KSrP (space group Pnma) / HSE06 hybrid DFT / calculated minimum direct energy gap: 2.28 eV
rubidium thallium fluoride RbTlF₄ (space group Pbcm, No. 57) / HSE06 hybrid DFT / calculated minimum direct energy gap: 4.64 eV / calculated fundamental gap including spin–orbit effects: 4.52 eV
Pb₄Ca₂Se₃Br₆ (space group P3̄m1, No. 164) / HSE06 hybrid DFT / calculated minimum direct energy gap: 1.36 eV
Ba2NdAlO5 (space group P21) / HSE06 hybrid DFT (remark: 4f levels left out) / calculated minimum direct energy gap: 5.33 eV
YCa₂OF₅ (space group Imm2, No. 44) / GGA-PBEsol / calculated minimum direct energy gap: 5.52 eV
orthorhombic BiB₃O₆ / HSE06 hybrid DFT / calculated minimum direct energy gap: 5.46 eV / calculated fundamental gap including spin–orbit effects: 4.29 eV; vs observed: BiB3O6 (C2): band gap = 4.55 eV (single crystal)
rubidium iridium indium hydride Rb₂IrInH₆ (space group Fm3̄m, No. 225) / HSE06 hybrid DFT / calculated minimum direct energy gap: 1.86 eV
TlMgF3 (space group Pm-3m) / HSE06 hybrid DFT / calculated minimum direct energy gap: 5.35 eV / calculated fundamental gap including spin–orbit effects: 4.99 eV
Zn₃Ge₂Te₅ (space group R3m, No. 160) / HSE06 hybrid DFT / calculated minimum direct energy gap: 1.60 eV
TbOCl (space group R3̄m, No. 166) / HSE06 hybrid DFT (remark: 4f levels left out) / calculated minimum direct energy gap: 6.20 eV
SnTl₂Cl₄F₂ (space group C2/m, No. 12) / HSE06 hybrid DFT / calculated minimum direct energy gap: 4.53 eV
rhombohedral BiAlO3 (space group R3c) / HSE06 hybrid DFT / calculated minimum direct energy gap: 4.22 eV / calculated fundamental gap including spin–orbit effects: 3.83 eV / mass per unit volume: 8.49 g/cc / decomposition energy ΔE_d (compound minus competing phases): 70 meV per atom; vs observed: density = 8.201 g/cm³ (perovskite, from unit-cell volume)
sodium platinum telluride Na₂PtTe₂ (space group Immm, No. 71) / HSE06 hybrid DFT / calculated minimum direct energy gap: 1.54 eV
Hg₂SrGeF₆ (space group Fm3̄m, No. 225) / HSE06 hybrid DFT / calculated minimum direct energy gap: 3.85 eV
NO₂ClF₂ (space group P1, No. 1) / HSE06 hybrid DFT / calculated minimum direct energy gap: 4.27 eV
Bi₂LaO₄I (space group P4/mmm, No. 123) / HSE06 hybrid DFT / calculated minimum direct energy gap: 2.43 eV
barium cadmium titanium oxide BaCdTi₂O₆ (space group Pmc2₁, No. 26) / HSE06 hybrid DFT / calculated minimum direct energy gap: 4.15 eV
Cu₂TeBr₆ (space group R3̄, No. 148) / HSE06 hybrid DFT / calculated minimum direct energy gap: 2.39 eV
ordered Ba₀.₂₅Sr₀.₇₅TiO₃ (space group P4/mmm, No. 123) / HSE06 hybrid DFT / calculated minimum direct energy gap: 3.56 eV; vs observed: Ba0.25Sr0.75TiO3 (alloy, Pm-3m): band gap = 3.4 eV (film, UV-vis spectrophotometry)
cesium indium oxide CsInO₂ (space group I4̄2d, No. 122) / HSE06 hybrid DFT / calculated minimum direct energy gap: 3.37 eV
KSi₂N₃ (space group C2/c, No. 15) / HSE06 hybrid DFT / calculated minimum direct energy gap: 5.26 eV / mass per unit volume: 3.13 g/cc / decomposition energy ΔE_d (compound minus competing phases): 14 meV per atom
MgSr₃Ge₂O₈ (space group P3̄m1, No. 164) / r2SCAN meta-GGA / calculated minimum direct energy gap: 4.65 eV
BiLiOBr₂ (space group P4/nmm, No. 129) / HSE06 hybrid DFT / calculated minimum direct energy gap: 3.33 eV
RbLiWO4 (space group Pc) / HSE06 hybrid DFT / calculated minimum direct energy gap: 6.33 eV / calculated fundamental gap including spin–orbit effects: 6.32 eV